Q: What does r²SCAN+rVV10 give for RbAgTmCl5 in C2/c, no. 15?
A: The V/N is 29 A^3/atom.

Task: estimate the DFT-r2SCAN result for Sr2CuNpS5 in Cmc21.
Answer: V/N 23 A^3/atom

Task: estimate the DFT-r2SCAN result for Sc2TiCo3 in Cmmm, no. 65.
Answer: V/N 15 A^3/atom

Q: What does DFT-r2SCAN give for V4ZnC3 in P6_3/mmc, no. 194?
A: The V/N is 10 A^3/atom.

As measured, MnSeO3 (Pnma) has a volume of 12.33 Å³/atom (diffraction).
Task: estimate the r²SCAN+U result for MnSeO3 in Pnma, no. 62.
Answer: V/N 12 A^3/atom

Q: What does DFT-r2SCAN give for BaEu2F8 in C2/m, no. 12?
A: The V/N is 15 A^3/atom.

Q: What does DFT-r2SCAN give for SrAg2GeF8 in P2/m?
A: The V/N is 15 A^3/atom.

Task: estimate the DFT-r2SCAN result for Nb4CoGa in P4/mcc, no. 124.
Answer: V/N 16 A^3/atom

Q: What does r²SCAN+rVV10 give for CdSbCl in Ima2, no. 46?
A: The V/N is 28 A^3/atom.

Measurements on C12H12Cu3N8 (P-1) find a volume of 10.28 Å³/atom (123 K, diffraction).
Q: What does r²SCAN+rVV10 give for C12H12Cu3N8 in P-1, no. 2?
A: The V/N is 10 A^3/atom.

Task: estimate the r²SCAN+rVV10 result for Y5GaBi2 in Pnma, no. 62.
Answer: V/N 28 A^3/atom

Q: What does DFT-r2SCAN give for Bi2O2S in C2/c, no. 15?
A: The V/N is 20 A^3/atom.

Task: estimate the r²SCAN+rVV10 result for Cs6H3Br2Cl in C2/m, no. 12.
Answer: V/N 38 A^3/atom

Q: What does DFT-r2SCAN give for Y7Rh6Sn23 in P-3m1, no. 164?
A: The V/N is 23 A^3/atom.

Q: What does r²SCAN+rVV10 give for Na2Ca3CeSe6 in C2/m, no. 12?
A: The V/N is 26 A^3/atom.

Measurements on C6H8O4Zn (P-1) find a volume of 9.49 Å³/atom (120 K, diffraction).
Q: What does r²SCAN+rVV10 give for C6H8O4Zn in P-1?
A: The V/N is 9 A^3/atom.

Q: What does DFT-r2SCAN give for Ni7IrPt4 in P-3m1, no. 164?
A: The V/N is 13 A^3/atom.

Task: estimate the r²SCAN+rVV10 result for K2InPuCl8 in P2/m.
Answer: V/N 30 A^3/atom

Q: What does DFT-r2SCAN give for Nb4SnGeB2 in P-6m2, no. 187?
A: The V/N is 16 A^3/atom.

Task: estimate the DFT-r2SCAN result for MnNi14Pt in Amm2.
Answer: V/N 11 A^3/atom

Q: What does r²SCAN+rVV10 give for FeNbTe5 in P2_1/m, no. 11?
A: The V/N is 27 A^3/atom.

Task: estimate the r²SCAN+U result for Tl2BiFeO6 in C2/c, no. 15.
Answer: V/N 15 A^3/atom

Task: estimate the DFT-r2SCAN result for VMo2 in Cmcm, no. 63.
Answer: V/N 15 A^3/atom

Q: What does DFT-r2SCAN give for Y3Pt8Cu in R3m, no. 160?
A: The V/N is 18 A^3/atom.